Computed values

crystal, space group, theory, volume [Å³/atom], expt.
triclinic Mn₃B₁₀ (manganese boride), "P-1, No. 2", r²SCAN, 7.4, -
hexagonal intermetallic BaMo₃Bi₃, "P6₃/m, No. 176", r²SCAN, 27.9, -
rhombohedral intermetallic NpOsZn, "R3m, No. 160", GGA-PBE, 18.1, -
monoclinic Sr₃Lu₈CdO₁₆ (strontium lutetium cadmium oxide), "Pm, No. 6", HSE, 13.8, -
orthorhombic CuHgI₃ (copper mercury iodide), "C222₁, No. 20", r2SCAN+rVV10, 34.4, -
monoclinic NiNaO₂, -, r2SCAN+rVV10, 9.7, volume 9.98 Å³/atom (diffraction)
orthorhombic BaCl₂O₄, "Pmn2₁, No. 31", r²SCAN, 17.4, -
rhombohedral MnNbI₆ (manganese niobium iodide), "R3, No. 146", r2SCAN+U+rVV10, 36.8, -